Calculations on Rh2NiPtGe2 (P-4m2) with hybrid DFT (HSE06) yield a mean atomic volume of 15 Å3/atom.

With DFT-PBEsol, we obtain for Sc2Co3Au4 (Fmmm) a mean atomic volume of 15 Å3/atom.

Calculations on hexagonal Mg3PdGa2Al3 (P-62m, No. 189) with DFT-PBEsol yield a mean atomic volume of 18 Å3/atom.

Calculations on orthorhombic WRhPt3Ni (Cmcm, No. 63) with DFT-PBEsol yield a mean atomic volume of 14 Å3/atom.

With DFT (r2SCAN), we obtain for L12 Fe3Ge a mean atomic volume of 12 Å3/atom. When Fe3Ge (P63/mmc) is measured, the volume is 12.21 Å³/atom (diffraction).

Calculations on trigonal In2Te (P-3m1, No. 164) with PET-OMAD-S (machine-learned potential) yield a mean atomic volume of 30 Å3/atom.

Calculations on orthorhombic Zr2TiNi4Si4 (Imm2, No. 44) with DFT-PBEsol yield a mean atomic volume of 14 Å3/atom.

Calculations on L12 SnNi3 (Pm-3m) with PET-OMat-S (machine-learned potential) yield a mean atomic volume of 13 Å3/atom. When it is measured, the volume is 13.03 Å³/atom (diffraction).

With DFT (r2SCAN), we obtain for orthorhombic KRb3Cd2Cl4Br4 (Amm2, No. 38) a mean atomic volume of 33 Å3/atom.

With DFT (r2SCAN), we obtain for Au2CuAgGe8P8 (P2) a mean atomic volume of 19 Å3/atom.

Calculations on Ge6AsNO8F6 (R3) with r2SCAN+rVV10 yield a mean atomic volume of 15 Å3/atom.

With hybrid DFT (HSE06), we obtain for tetragonal In4AlAsSb4 (I-4m2, No. 119) a mean atomic volume of 32 Å3/atom.

With DFT-PBEsol, we obtain for cubic RuPt7Al8 (Pm-3m, No. 221) a mean atomic volume of 14 Å3/atom.

With hybrid DFT (HSE06), we obtain for Cs2K2HgSb2 (R-3m) a mean atomic volume of 51 Å3/atom.

Calculations on tetragonal NbV3Cr2Co2 (I4mm, No. 107) with r2SCAN+rVV10 (remark: doubtful) yield a mean atomic volume of 13 Å3/atom.

With DFT (r2SCAN), we obtain for orthorhombic Ba2MgP2 (Cmc2_1, No. 36) a mean atomic volume of 31 Å3/atom.

Calculations on rhombohedral Lu8C3N (R-3m, No. 166) with DFT-PBEsol yield a mean atomic volume of 19 Å3/atom.

Calculations on tetragonal RbCuMnS2 (I-4m2, No. 119) with DFT (r2SCAN) yield a mean atomic volume of 22 Å3/atom.

With PET-OMAD-S (machine-learned potential), we obtain for trigonal RbCdBiCl6 (P312, No. 149) a mean atomic volume of 33 Å3/atom.

With MACE-MPA-0 (machine-learned potential), we obtain for orthorhombic Sr3InGaSn2 (Imm2, No. 44) a mean atomic volume of 33 Å3/atom.

Calculations on Y3MnAl3Si2 (P-62m) with DFT-PBEsol (remark: not the ground state) yield a mean atomic volume of 19 Å3/atom.

Calculations on monoclinic PtSbAs (P2_1/c, No. 14) with PET-OMAD-S (machine-learned potential) yield a mean atomic volume of 21 Å3/atom.

Calculations on Hf2TaWSi2 (Pmn21) with DFT-PBEsol yield a mean atomic volume of 17 Å3/atom.

Calculations on tetragonal RbClF (I4/mmm, No. 139) with SevenNet-l3i5 (machine-learned potential) yield a mean atomic volume of 26 Å3/atom.